Computed values

formula & space group & system & functional & remark & result & observed \\
\hline
In1 Nd4 S9 Sb1 & P4$_{3}$2$_{1}$2 & - & HSE06+D3 & - & ΔH$_{f}$ -1.81 eV atom⁻¹ & - \\
hcp Mg & - & - & r2SCANh & - & elastic constant C$_{33}$ 82.8 GPa; elastic constant C$_{44}$ 25.7 GPa; elastic constant C$_{66}$ 20.3 GPa & C33 = 61.7 GPa (experimental value quoted from the AIP Handbook), C44 = 16.5 GPa (single crystal), C66 = 16.9 GPa (hexagonal, single crystal, 298 K) \\
Ba1 Mn1 O3 & P6$_{3}$mc & - & PBE+D3 & of the electrons alone, at long wavelengths & refr. index 2.41; birefringence Δn 0.805 & - \\
Gd1 H2 N1 O5 & P2$_{1}$ & - & r2SCAN meta-GGA & - & calculated E$_{g}$^dir 4.16 eV & - \\
BaCu2GeS4 & P3121 & - & r2SCAN meta-GGA & - & volume per atom 21.6 Å3/atom & BaCu2GeS4 (P31): volume = 21.65 Å³/atom (diffraction) \\
Br3 Cs1 Mn1 & P6$_{3}$/mmc & - & revPBE+D3 & D3 may have made this false & B$_{0}$ 14 GPa & - \\
Tl3VS4 & I-43m & on the r2SCAN+rVV10 structure & G0W0@r2SCAN & - & calculated E$_{g}$^dir 2.90 eV & band gap = 1.8 eV \\
orthorhombic GeS2 & Fdd2 & - & B3LYP & it relaxed far from the starting structure & calculated E$_{g}$^dir 3.57 eV & - \\
Al1 C2 Ti3 & P6$_{3}$/mmc & - & SCAN & without LO-TO splitting & highest-frequency Γ mode without LO–TO splitting 677 cm-1 & highest zone-centre phonon = 663.2 cm⁻¹ (Raman scattering) \\
Mn7SiO12 & I41/acd & - & MS2 & - & volume per atom 10.3 Å3/atom & volume = 10.19 Å³/atom (diffraction) \\
polydymite (Ni$_{3}$S$_{4}$) & - & - & revTPSS & - & volume per atom 14.7 Å3/atom & volume = 16.05 Å³/atom (diffraction) \\
Nd2 Te3 & Pnma & - & r2SCAN+rVV10 & - & a-axis length 12.294 Å; b 4.411 Å; unit-cell parameter c 11.982 Å & a = 12.186, b = 4.387, c = 11.869 Å (153 K, diffraction, on the paper's own axes) \\
As1 K1 Se2 & Cc & - & DFT (PBEsol) & - & a-axis length 7.738 Å; b 10.578 Å; unit-cell parameter c 12.576 Å; interaxial angle β 107.64 deg & - \\
Ag2 O4 W1 & Pnn2 & - & HSEsol & the highest of several in any direction & ω$_{LO}$(Γ) 947 cm-1 & - \\
brucite Mg(OH)$_{2}$ & P-3m1 & - & DFT (PBE) & - & high-frequency dielectric constant 2.60 & electronic permittivity = 2.5 (brucite, single crystal, along c, square of measured refractive index) \\
rock-salt NbC & Fm-3m & - & vdW-DF2 & - & elastic constant C$_{33}$ 548 GPa; elastic constant C$_{44}$ 153 GPa; elastic constant C$_{66}$ 153 GPa & C44 = 150 GPa (rock salt, single crystal) \\
filled skutterudite CaFe$_{4}$Sb$_{12}$ & - & - & revPBE & - & magnetization M 0.12 μB per atom & - \\
La$_{2}$Hf$_{2}$O$_{7}$ pyrochlore & - & - & HSEsol & - & calculated energy band gap 5.86 eV & La2Hf2O7 (Fd-3m): band gap = 5.6 eV (film, photoconductivity) \\
carobbiite (KF) & - & - & r2SCAN+D3 & without LO-TO splitting & highest-frequency Γ mode without LO–TO splitting 203 cm-1 & highest zone-centre phonon = 185.8 cm⁻¹ \\
Mn2 O4 Zn1 & I4$_{1}$/amd & - & r2SCANh & - & calculated E$_{g}$^dir 2.46 eV & band gap = 1.7 eV (spinel, p-type) \\
CsCl-type TlI & Pm-3m & - & DFT (PBEsol) & - & ΔH$_{f}$ -0.57 eV atom⁻¹ & TlI (Cmcm): formation enthalpy = -29.6 kcal/mol (single crystal, 298 K) \\
spinel MnFe$_{2}$O$_{4}$ & - & - & HSEsol & - & a-axis length 8.431 Å & a = 8.499 Å (jacobsite, spinel, 298 K, X-ray diffraction) \\
perovskite KCuF$_{3}$ & I4/mcm & - & HSE06+D3 & in its own antiferromagnetic order & magnetization M 0.00 μB per atom & - \\
CaB$_{3}$O$_{3}$(OH)$_{5}$·4H$_{2}$O & P2$_{1}$/c & - & r2SCAN+D4 & - & a-axis length 8.274 Å; b 11.943 Å; unit-cell parameter c 10.522 Å; interaxial angle β 114.33 deg & - \\
chalcopyrite CuGaTe$_{2}$ & - & - & revPBE & - & a-axis length 6.151 Å; unit-cell parameter c 12.278 Å & a = 6 Å (chalcopyrite, 300 K) \\
beta-brass (CuZn) & - & - & vdW-DF3-opt2 & - & B$_{0}$ 124 GPa & bulk modulus = 116.2 GPa (298 K, adiabatic) \\
InBr3 & C2/m & - & r2SCAN0 & - & a-axis length 6.784 Å; b 11.738 Å; unit-cell parameter c 6.935 Å; interaxial angle β 107.82 deg & a = 6.646, b = 11.641, c = 6.633 Å (diffraction, on the paper's own axes) \\
2H-MoSe2 & P63/mmc & - & SCAN & - & calculated energy band gap 1.17 eV & band gap = 1.1 eV (2H, indirect) \\
Cd1 Ge2 Na2 Se6 & Cc & - & r2SCAN+rVV10 & - & ΔH$_{f}$ -0.71 eV atom⁻¹ & - \\
B2 Hf1 O5 & P2$_{1}$/c & - & revPBE & - & B$_{0}$ 208 GPa & bulk modulus = 223 GPa (single crystal, synchrotron single-crystal X-ray diffraction in a diamond anvil cell) \\
CaMgSiO$_{4}$ olivine & - & - & vdW-DF2 & - & volume per atom 12.8 Å3/atom & volume = 12.24 Å³/atom (diffraction) \\
rock-salt AgF & Fm-3m & - & r2SCANh & - & calculated energy band gap 0.93 eV & band gap = 2.8 eV (rocksalt, indirect) \\